Simulation summary

DFT-r2SCAN gives Cu2Ti3TeP6O24 in R3 (-3% biaxial strain in the (0001) plane) a relative change in the (0001) interplanar spacing of 3.008 %.

When LiNbO3 (R-3) at ambient pressure is measured, the highest zone-centre phonon is 738 cm⁻¹ (powder, Raman scattering). DFT-PBE gives ferroelectric LiNbO3 in R3c (at 1.5 GPa) (remark: without LO-TO splitting) a highest Γ-point phonon frequency of 860 cm⁻¹.

DFT-PBE gives cubic Mg3PbF8 in Pm-3m, no. 221 a heat of formation of -3.02 eV per atom.

PBE+D3(BJ) predicts that SbI4 in Imma (remark: doubtful) has an electronic density of states near the Fermi level (within about 0.4 eV) of 0.697 states/eV per atom.

DFT-r2SCAN gives monoclinic ZrSi3O8 in C2, no. 5 a calculated energy gap of 5.85 eV.

DFT-PBE gives tetragonal ReMoO6 in P4mm, no. 99 an electronic density of states near the Fermi level (within about 0.2 eV) of 0.170 states/eV per atom.

DFT-PBE gives HfSi2O6 in C2 a static dielectric constant κ of 4.8.

DFT (LDA) predicts that orthorhombic Cu2Co3Pt in Cmmm, no. 65 has a net magnetization of 0.80 μB/atom.